DFT results

Compound	Space group	Case	Method	Remark	Result	observed
Cs2NaScH6	Fm-3m	-	r²SCAN	-	volume per atom 18.3 Å³/atom	-
monoclinic Hf2MgS4	C2/m	-	r²SCAN	-	net magnetization 0.00 Bohr magnetons per atom	-
rhombohedral ordered Na0.5Li0.5F	R3m	-	r2SCAN+rVV10	-	heat of formation -2.96 eV/atom	-
tetragonal Pb5TaHfTe	P4/nmm	-	r2SCAN+rVV10	-	net magnetization 0.00 Bohr magnetons per atom	-
orthorhombic ordered Mg0.5Cd0.5F2	Cmc2_1	-	r²SCAN	-	electronic dielectric constant 2.32; lowest zone-center optical phonon frequency 59 cm-1; wavenumber of the highest vibrational mode at the Brillouin zone center with TO–LO splitting 662 cm-1; average frequency of the IR-active modes 79 cm-1	-
orthorhombic TiZnCu2Te4	Pmn2_1	-	r²SCAN	-	volume per atom 27.6 Å³/atom	-
Li2BaSnS4	I-42m	-	r²SCAN	-	net magnetization 0.00 Bohr magnetons per atom	-
cubic In6CdCa	Fm-3m	-	r²SCAN	-	volume per atom 25.5 Å³/atom	-
rhombohedral AcTlTe2	R-3m	-	HSE06	-	calculated min. direct gap 2.26 eV	-
monoclinic HgAg2GeF8	P2/m	-	r2SCAN+D4	-	heat of formation -1.93 eV/atom	-
monoclinic Na2CO3 (sodium carbonate)	C2	-	r²SCAN	without LO-TO splitting	ω_max(Γ) 1457 cm-1	Na2CO3 (C2/m): highest zone-centre phonon 1425 cm⁻¹ (film, 80 K, infrared absorption)
triclinic NaC4N3 (sodium tricyanomethanide)	P-1	-	r²SCAN	-	total (electronic + ionic) dielectric constant 3.9	-
vacancy-ordered double perovskite Cs2PtCl6	Fm-3m	-	r2SCAN+rVV10	-	ω_max(Γ) without LO-TO splitting 333 cm-1; strongest IR peak wavenumber 320 cm-1; relative contribution of the strongest band to the total infrared intensity 72 %; integrated intensity of the strongest infrared band 324 km/mol per formula unit; total integrated infrared absorption intensity per unit volume 1.73 km/mol per Å³	highest zone-centre phonon 338.9 cm⁻¹ (low-temperature Raman)
tetragonal ThLa2S4	I-42d	-	r²SCAN	-	calculated VBM–CBM gap 0.00 eV	-
orthorhombic SnSr2Se3	Imm2	-	HSE06	-	calculated VBM–CBM gap 1.07 eV	-
cubic Cu8P4H	Pm-3m	-	r²SCAN	-	volume per atom 12.6 Å³/atom	-
cubic CaLiH3	Pm-3m	-	r²SCAN	-	net magnetization 0.00 Bohr magnetons per atom	-
Yb2SnH2	I4/mmm	-	r²SCAN	-	mass density 8.82 g/cm3; signed distance to the hull of all other phases (positive above) -69 meV/atom; cohesive energy 3.19 eV/atom; density of states at the Fermi energy 1.56 per eV per atom	-
Li4BN2Cl	P4/mmm	-	r²SCAN	-	volume per atom 13.2 Å³/atom	-
trigonal InSi2SCl	P3m1	-	vdW-DF3-opt2	-	heat of formation -0.51 eV/atom	-
anatase-type tantalum oxynitride	-	temperature: 300	Boltzmann equation in PET-MAD, on a structure that the potential relaxed and DFT didn't	-	relative coherence contribution to the lattice thermal conductivity at 300 K (BTE, machine-learned potential) 5 %; fractional four-phonon scattering rate Γ4/Γ_tot of heat-carrying phonons at 300 K from the Boltzmann transport equation (BTE) using an ML interatomic potential 11 %; κ-weighted median phonon MFP (MLIP, BTE, 300 K) 15.4 nm	-
CsTi2Sb2H	P4/mmm	-	r2SCAN+rVV10	-	mass density 5.25 g/cm3; signed distance to the hull of all other phases (positive above) 25 meV/atom; cohesive energy 3.67 eV/atom; density of states at the Fermi energy 0.27 per eV per atom	-
cubic Zr4H15	I-43d	-	r²SCAN	-	mass density 4.80 g/cm3; signed distance to the hull of all other phases (positive above) 1 meV/atom; cohesive energy 3.44 eV/atom; density of states at the Fermi energy 0.22 per eV per atom	-
hexagonal Ni2BaGe	P6_3/mmc	-	r²SCAN	-	volume per atom 20.5 Å³/atom	-